{"compound": "ordered NiSi0.25Ge0.75", "space_group": "Pm", "method": "GGA-PBEsol", "density of states within about 0.2 eV of the Fermi level [states/eV per atom]": 0.283}
{"compound": "Ba2ZrNbO6", "space_group": "P4/mmm", "system": "under uniaxial strain of -4.5% in the [001] direction, other dimensions fixed", "method": "GGA-PBE", "density of states within about 0.2 eV of the Fermi level [states/eV per atom]": 0.204, "energy relative to the unstrained cell [meV/atom]": 32.33, "uniaxial stress, positive in tension [GPa]": -16.85}
{"compound": "CsCl-type LaZn", "system": "(111) in-plane biaxial strain of -2%", "method": "DFT-LDA", "density of states within about 0.2 eV of the Fermi level [states/eV per atom]": 0.934, "mean Fermi velocity [10⁵ m/s]": 4.821, "energy relative to the unstrained cell [meV/atom]": 7.544, "mean in-plane stress, positive in tension [GPa]": -2.501}
{"compound": "PbGe2Si5", "space_group": "R3m", "method": "DFT-LDA", "density of states within about 0.2 eV of the Fermi level [states/eV per atom]": 0.086}
{"compound": "C1b MnPtSn", "method": "r²SCAN", "density of states within about 0.2 eV of the Fermi level [states/eV per atom]": 0.550, "mean Fermi velocity [10⁵ m/s]": 6.768, "spin polarisation near the Fermi level [%]": -22.73, "largest spin moment on one atom [μB]": 4.078, "experimental value": "ordered moment 3.52 μB (cubic half-Heusler, for Mn, 2 K, powder neutron diffraction)"}
{"compound": "CuAuSn8", "space_group": "C222", "method": "GGA-PBE", "remark": "doubtful", "density of states within about 0.2 eV of the Fermi level [states/eV per atom]": 0.457}
{"compound": "Cr3FeSi4", "space_group": "R3", "system": "(0001) in-plane biaxial strain of +2.4%", "method": "GGA-PBE", "density of states within about 0.2 eV of the Fermi level [states/eV per atom]": 0.759, "spin polarisation near the Fermi level [%]": -10.14, "largest spin moment on one atom [μB]": 0.910, "mean in-plane stress, positive in tension [GPa]": 8.665}
{"compound": "ZrCuSi2", "space_group": "P4/nmm", "system": "ε_biax = -3% in the (001) plane, all other strains zero", "method": "GGA-PBE", "density of states within about 0.2 eV of the Fermi level [states/eV per atom]": 0.394, "energy relative to the unstrained cell [meV/atom]": 30.54, "mean in-plane stress, positive in tension [GPa]": -11.22}